Simulation summary

Crystal; Symmetry; Case; observed; Theory; Result
GeSiO4; Cmmm, no. 65; +1.5% biaxial (001) strain at constant perpendicular cell length; -; GW (G₀W₀@PBE); calculated band gap 4.53 eV
SrMn4O7; C2/c; -; -; DFT (r2SCAN); net moment 1.33 μB/atom
HgTe (mercuric telluride); F-43m, no. 216; -; volume 33.85 Å³/atom (diffraction); PW91; volume 36.6 Å³/atom
TlV9Ge2; Pmmm, no. 47; -; -; DFT (PBE); volume 14.2 Å³/atom